r²SCANh predicts that chalcopyrite As2MgSi has a theoretical smallest direct gap of 1.96 eV, a volumetric mass density of 3.61 g cm⁻³ and a ΔE vs. competing phases of -23 meV/atom. As measured, As2MgSi (I-42d) has a band gap of 1.83 eV.